Formula, Symmetry, Case, Theory, Remark, Result, experiment
Bi1 Ge1 Mg1 P1, "R3m, No. 160", +0.8% [1-100] uniaxial strain, DFT-PBE, "doubtful: the k-mesh, or the interpolation on it, may be too coarse", lattice constant c 27.93 Å; ⟨ε_⊥⟩ -0.092 %, -
Pb2SbVO6, Amm2, +2.25% biaxial strain in the (100) plane, DFT-PBE, doubtful, lattice constant c 8.307 Å, -
CeFeRuP2, I-4m2, -, DFT-PBE, doubtful, lattice constant c 9.766 Å, -
ordered W0.5Mo0.5SeTe, "P-6m2, No. 187", -2% [11-20] uniaxial strain, rev-vdW-DF2, -, lattice constant c 13.67 Å; theoretical density 8.487 g/cm³; mean NN distance 2.630 Å; minimum distance from Te to its nearest neighbors 2.703 Å; maximum first-shell Te–neighbour separation r_max 2.716 Å; ⟨ε_⊥⟩ 0.386 %, -
Cs1 O7 Pb2 Rb1 Sn2, "P3, No. 143", +3% [1-100] uniaxial strain, DFT-PBEsol, "doubtful: the cells may differ in a second way, such as a distortion that only some of them made, so their differences needn't come from the stated change", lattice constant c 8.566 Å; theoretical density 5.685 g/cm³; mean NN distance 2.152 Å; minimum distance from Sn to its nearest neighbors 1.951 Å; maximum first-shell Sn–neighbour separation r_max 1.981 Å; ⟨ε_⊥⟩ -1.456 %, -
Li9 N1 P2, "R-3m, No. 166", -1.5% (10-10) biaxial strain, DFT-PBEsol, -, lattice constant c 13.09 Å; theoretical density 1.210 g/cm³; mean NN distance 2.151 Å; minimum distance from Li to its nearest neighbors 1.879 Å; maximum first-shell Li–neighbour separation r_max 2.650 Å; strain along the (10-10) plane normal 0.303 %, -
ordered Mo0.5W0.5S3, "P4mm, No. 99", -, DFT-PBE, doubtful, lattice constant c 6.594 Å, -
Sr2AlNbO6, P4/mmm, -2% biaxial strain in the (100) plane, DFT-r2SCAN, -, lattice constant c 7.636 Å; theoretical density 5.551 g/cm³; mean NN distance 2.052 Å; minimum distance from O to its nearest neighbors 1.888 Å; maximum first-shell O–neighbour separation r_max 1.989 Å; strain along the (100) plane normal 1.204 %, -
14H-silicon carbide, "P3m1, No. 156", +1.5% (10-10) biaxial strain, DFT-PBEsol, -, lattice constant c 35.84 Å; theoretical density 3.126 g/cm³; mean NN distance 1.894 Å; minimum distance from Si to its nearest neighbors 1.893 Å; maximum first-shell Si–neighbour separation r_max 1.921 Å; strain along the (10-10) plane normal -0.517 %, "unstrained SiC (P3m1): a = 3.08, c = 35.277 Å (diffraction); unstrained SiC (α, P63mc): density 3.2 g/cm³ (ceramic, sintered)"
Ga3V3N8, P-6, +0.8% uniaxial strain along [11-20], DFT-PBEsol, -, lattice constant c 3.132 Å; theoretical density 4.370 g/cm³; mean NN distance 1.790 Å; minimum distance from V to its nearest neighbors 1.731 Å; maximum first-shell V–neighbour separation r_max 1.869 Å; ⟨ε_⊥⟩ -0.302 %, -
Ca1 Cd1 Mo2 O8, "I-4, No. 82", +0.5% (100) biaxial strain, DFT-PBEsol, -, lattice constant c 11.24 Å; theoretical density 5.221 g/cm³; mean NN distance 1.878 Å; minimum distance from Cd to its nearest neighbors 2.397 Å; maximum first-shell Cd–neighbour separation r_max 2.427 Å; strain along the (100) plane normal -0.477 %, -
ordered Ba0.5Ca0.5NbO3, "P4/mmm, No. 123", +2.25% [100] uniaxial strain, DFT-PBEsol, -, lattice constant c 8.007 Å; theoretical density 5.772 g/cm³; mean NN distance 2.169 Å; minimum distance from Ca to its nearest neighbors 2.767 Å; maximum first-shell Ca–neighbour separation r_max 2.873 Å; ⟨ε_⊥⟩ -0.541 %, -
As5 Ga6 P1, "P3m1, No. 156", +2.4% (10-10) biaxial strain, DFT-r2SCAN, -, lattice constant c 20.11 Å; theoretical density 4.930 g/cm³; mean NN distance 2.441 Å; minimum distance from As to its nearest neighbors 2.449 Å; maximum first-shell As–neighbour separation r_max 2.511 Å; strain along the (10-10) plane normal -1.167 %, -
rutile vanadium dioxide, "P42/mnm, No. 136", +2% [100] uniaxial strain, DFT-PBEsol, -, lattice constant c 2.797 Å; theoretical density 4.753 g/cm³; mean NN distance 1.906 Å; minimum distance from V to its nearest neighbors 1.906 Å; maximum first-shell V–neighbour separation r_max 1.927 Å; ⟨ε_⊥⟩ -0.813 %, "unstrained VO2 (C4 (rutile type), P42/mnm): density 4.65 g/cm³; unstrained VO2 (rutile type, P42/mnm): a = 4.55, c = 2.87 Å"
K3 Sb1 Te4, "R3c, No. 161", -1.6% [11-20] uniaxial strain, DFT-PBE, -, lattice constant c 14.90 Å; theoretical density 3.836 g/cm³; mean NN distance 3.052 Å; minimum distance from Te to its nearest neighbors 2.767 Å; maximum first-shell Te–neighbour separation r_max 2.775 Å; ⟨ε_⊥⟩ 0.660 %, -
Fe2SeTe, P-6m2, -, DFT-PBEsol, doubtful, lattice constant c 4.936 Å, -